Computed values

BaSr3Cl4I4 (I4mm) / r2SCAN / static k value 9.2
Cd2ThS4 (Cmmm, orthorhombic) / HSE06 / computed electronic band gap 1.06 eV
GeGaAsSe (P3m1), on the lattice of GeGaAsS / HSE06+D3(BJ) / computed electronic band gap 0.96 eV
BeO (I4/m) / r2SCAN / computed Eg^dir 7.186 eV; vs experiment: BeO (wurtzite, P63mc): band gap 10.6 eV
PbSr3S4 (P4/mmm) / rSCAN / heat of formation -2.01 eV per atom
Zn8SeTe7 (P3m1) / PBEsol / C33 102.0 GPa / C44 19.73 GPa / VRH Poisson's ratio 0.298 / speed of sound (longitudinal, polycrystalline) 3.820 km s⁻¹ / speed of sound (shear waves, polycrystal) 2.048 km s⁻¹ / θD from elastic constants 226.3 K
ZrAlC2 (P4/mmm, tetragonal) / PET-OMAD-S (machine-learned potential) / C44 72.46 GPa / VRH Poisson's ratio 0.272 / speed of sound (longitudinal, polycrystalline) 8.079 km s⁻¹ / speed of sound (shear waves, polycrystal) 4.524 km s⁻¹ / θD from elastic constants 664.2 K
FrKF2 (R-3m, rhombohedral), (0001) plane strained biaxially by -3.6% / PBEsol / volume 22.4 Å3/atom
Cd3AsBr2Cl (Pm, monoclinic) / PBEsol / electron effective mass m* 0.14 m0
CoNiHg2 (P4/mmm, tetragonal) / r2SCAN (remark: not the ground state) / theoretical density 13.85 g/cc / mean nearest-neighbor separation 2.714 Å / cell length a 3.061 Å / length of lattice vector c 6.639 Å / mean Hg-site bond distance (CN = 12) 2.839 Å
In3P2As (Imm2, orthorhombic) / PET-MAD-S 1.6 (machine-learned potential) / Voigt–Reuss–Hill shear modulus 27.72 GPa / aggregate Young's modulus Y (VRH) 72.29 GPa / VRH Poisson's ratio 0.304 / empirical-model Hv 4.185 GPa / speed of sound (longitudinal, polycrystalline) 4.434 km s⁻¹ / speed of sound (shear waves, polycrystal) 2.353 km s⁻¹
CdZn5S4Se2 (P3m1) / HSE06 / computed electronic band gap 2.46 eV